First-principles data

HSE06+D3 predicts that Cu2GaI5 in C2 has a calculated smallest direct band-gap energy E$_{g}$,dir of 2.50 eV, a ρ of 5.49 g/cm3 and an E$_{compound}$ − E$_{competing}$ phases of 36 meV per atom.
hybrid DFT (HSE06) predicts that K2WTcO6 in P4/mmm has a calculated smallest direct band-gap energy E$_{g}$,dir of 2.46 eV and a ρ of 6.30 g/cm3.
hybrid DFT (HSE06) predicts that Cs$_{2}$AgSbF$_{6}$ in Fm-3m has a calculated smallest direct band-gap energy E$_{g}$,dir of 4.55 eV.
hybrid DFT (HSE06) predicts that AcTaO4 in P2/c has a calculated smallest direct band-gap energy E$_{g}$,dir of 5.77 eV.
hybrid DFT (HSE06) predicts that Ca$_{2}$TiGeO$_{6}$ in P4/m has a calculated smallest direct band-gap energy E$_{g}$,dir of 4.85 eV, a ρ of 4.59 g/cm3 and an E$_{compound}$ − E$_{competing}$ phases of 58 meV per atom.
hybrid DFT (HSE06) gives K$_{2}$Hg$_{5}$Cl$_{12}$ in F-43m a calculated smallest direct band-gap energy E$_{g}$,dir of 2.54 eV and a calculated SOC-corrected band gap of 2.45 eV.
hybrid DFT (HSE06) gives BaPtTeO$_{6}$ in P312 a calculated smallest direct band-gap energy E$_{g}$,dir of 3.96 eV.
DFT (r2SCAN) gives ordered Mg$_{0.25}$Zn$_{0.75}$Te in P-43m a calculated smallest direct band-gap energy E$_{g}$,dir of 1.88 eV. In experiments on Mg0.25Zn0.75Te (alloy, F-43m), the band gap is 2.4 eV (UV-vis-NIR transmittance).
DFT (r2SCAN) predicts that GdYbO$_{2}$F in P-3m1 has a calculated smallest direct band-gap energy E$_{g}$,dir of 0.31 eV.
hybrid DFT (HSE06) predicts that chalcopyrite LiInTe$_{2}$ has a calculated smallest direct band-gap energy E$_{g}$,dir of 2.28 eV, a ρ of 4.68 g/cm3 and an E$_{compound}$ − E$_{competing}$ phases of -62 meV per atom. Experiment gives it a band gap of 1.5 eV (tetragonal, direct) and a density of 4.87 g/cm³ (tetragonal).
hybrid DFT (HSE06) gives La2MoO6 in Ccce a calculated smallest direct band-gap energy E$_{g}$,dir of 4.12 eV. As measured, La2MoO6 (I-42m) has a band gap of 3.65 eV (powder, absorption edge from reflection spectrum).
r2SCAN+U predicts that NaMnCrF$_{6}$ in P321 has a calculated smallest direct band-gap energy E$_{g}$,dir of 3.48 eV.
hybrid DFT (HSE06) gives LaCuOSe in P4/nmm a calculated smallest direct band-gap energy E$_{g}$,dir of 2.69 eV, a ρ of 6.77 g/cm3 and an E$_{compound}$ − E$_{competing}$ phases of -76 meV per atom. Experiment gives it a band gap of 2.8 eV (powder, diffuse reflectance absorption edge).
hybrid DFT (HSE06) gives KCo$_{2}$F$_{6}$ in F-43m a calculated smallest direct band-gap energy E$_{g}$,dir of 2.24 eV, a ρ of 3.60 g/cm3 and an E$_{compound}$ − E$_{competing}$ phases of 39 meV per atom.
r2SCAN+rVV10 predicts that Cs$_{2}$VCl$_{4}$F$_{2}$ in C2/m has a calculated smallest direct band-gap energy E$_{g}$,dir of 1.17 eV.
hybrid DFT (HSE06) predicts that Ba2SiTe4 in P21/m has a calculated smallest direct band-gap energy E$_{g}$,dir of 1.92 eV.